{"formula": "ordered Sc0.75Ga0.25N", "sg": "No. 166", "case": "under biaxial strain of -3.6% in the (0001) plane", "xc": "GGA-PBE", "volume [Å³/atom]": 11}
{"formula": "GdPd2C2", "sg": "Fddd", "xc": "PBE+U", "volume [Å³/atom]": 15}
{"formula": "Sc5Al2P7", "sg": "C2/m", "xc": "r²SCAN", "volume [Å³/atom]": 18}
{"formula": "ordered Ge0.5Si2.5N4", "sg": "No. 82", "case": "ε_[110] = -1%, uniaxial", "xc": "GFN1-xTB (tight binding)", "volume [Å³/atom]": 11}
{"formula": "chalcopyrite ZnGeAs2", "sg": "No. 122", "xc": "PET-MAD-S 1.6 (machine-learned potential)", "volume [Å³/atom]": 23, "measured": "volume = 22.40 Å³/atom (diffraction)"}
{"formula": "ordered WSe1.5S0.5", "sg": "No. 6", "xc": "rev-vdW-DF2", "volume [Å³/atom]": 20}
{"formula": "ordered W0.5Mo0.5O3", "sg": "No. 123", "case": "pressurized to 16 GPa", "xc": "MACE-MPA-0 (machine-learned potential)", "volume [Å³/atom]": 13}
{"formula": "InGa2PSb2", "sg": "Imm2", "case": "+2.4% uniaxial strain along [100]", "xc": "r²SCAN", "volume [Å³/atom]": 28}
{"formula": "LaCuOS", "sg": "No. 129", "case": "ε_[110] = +1.5%, uniaxial", "xc": "GGA-PBEsol", "volume [Å³/atom]": 16, "measured": "unstrained LaCuOS (P4/nmm): volume = 17.00 Å³/atom (diffraction)"}
{"formula": "Zn3SeTe2", "sg": "No. 156", "xc": "r2SCAN+D3(BJ)", "volume [Å³/atom]": 26}
{"formula": "GeSnCSe", "sg": "No. 160", "case": "pressurized to 2 GPa", "xc": "GGA-PBE", "volume [Å³/atom]": 19}
{"formula": "PdNi3GeSi3", "sg": "Pm", "case": "-1% uniaxial strain along [010]", "xc": "GGA-PBE", "volume [Å³/atom]": 13}